Calculated properties

* rhombohedral ZnNiO₂ in R3̄m: DFT (PBE) volume 9.7 Å3/atom
* tetragonal Ge₂Si in I4̄m2, -1% (001) biaxial strain: GFN1-xTB (tight binding) volume 23.3 Å3/atom
* cubic CsSnBr3 in Pm-3m: PET-MAD-S 1.6+D3(BJ) (machine-learned potential) volume 38.8 Å3/atom
* Mn4N in Pm-3m, +2.4% biaxial strain in the (111) plane: PET-OMat-S (machine-learned potential) volume 10.8 Å3/atom; vs expt.: unstrained Mn4N (Pm-3m): volume 11.57 Å³/atom (diffraction)
* rhombohedral CdSnS₃ in R3̄: PBE+D3(BJ) volume 21.9 Å3/atom
* orthorhombic VOS in Cmmm: DFT (PBE) volume 13.4 Å3/atom
* CsCl-type ruthenium aluminide, external pressure of 7.5 GPa: DFT (PBE) volume 13.1 Å3/atom; vs expt.: RuAl (Pm-3m) at ambient pressure: volume 13.39 Å³/atom (diffraction)
* Bi4PO4I in C2/m: DFT-LDA volume 19.2 Å3/atom
* fluorite-type tin dioxide: DFT-LDA volume 10.7 Å3/atom; vs expt.: SnO2 (P42/mnm): volume 11.91 Å³/atom (diffraction)
* monoclinic Sn₄Ge₂Se₃Te₃ in P2/m, external pressure of 4 GPa: DFT (PBEsol) volume 25.2 Å3/atom
* cubic AlIn in Pm3̄m: PET-OMat-S (machine-learned potential) volume 22.7 Å3/atom
* PbBiFeTiO6 in Imm2, +2% biaxial strain in the (001) plane: DFT (PBEsol) volume 13.2 Å3/atom
* ReO3-type aluminum fluoride, -1% (001) biaxial strain: PET-MAD-S 1.6 (machine-learned potential) volume 11.4 Å3/atom; vs expt.: unstrained AlF3 (R-3c): volume 10.90 Å³/atom (diffraction)
* orthorhombic InAlSb₂ in Pmn2₁, +0.75% (100) biaxial strain: DFT (PBEsol) volume 32.1 Å3/atom
* CdI2-type titanium ditelluride: r2SCAN+rVV10 volume 27.4 Å3/atom; vs expt.: volume 26.76 Å³/atom (diffraction)
* hexagonal AlBN₂ in P6̄m2, external pressure of 4 GPa: r2SCAN+D3(BJ) volume 11.1 Å3/atom
* cubic perovskite CaHfO3 in Pm-3m, at 12 GPa: DFT (PBEsol) volume 12.6 Å3/atom
* monoclinic In₂GaAl₂Sb₅ in Cm, -4.5% (001) biaxial strain: rSCAN volume 29.9 Å3/atom
* tetragonal barium titanate in P4mm, +2.4% (100) biaxial strain: PBE+U volume 13.9 Å3/atom; vs expt.: unstrained BaTiO3 (P4mm): volume 12.86 Å³/atom (diffraction)
* cubic FeAu₇ in Im3̄m: r2SCAN meta-GGA volume 17.1 Å3/atom
* monoclinic ZrSnS₂Se₂ in C2, uniaxial [010] strain of +3%: PET-OMat-S (machine-learned potential) volume 33.1 Å3/atom
* tetragonal ScInAl₂N₄ in I4̄, +2% (001) biaxial strain: DFT-LDA volume 12.3 Å3/atom
* hcp magnesium: PET-MAD-S 1.6 (machine-learned potential) volume 22.8 Å3/atom; vs expt.: volume 23.24 Å³/atom (diffraction)
* B2 RuZr in Pm-3m: r2SCAN meta-GGA volume 17.3 Å3/atom; vs expt.: volume 17.21 Å³/atom (diffraction)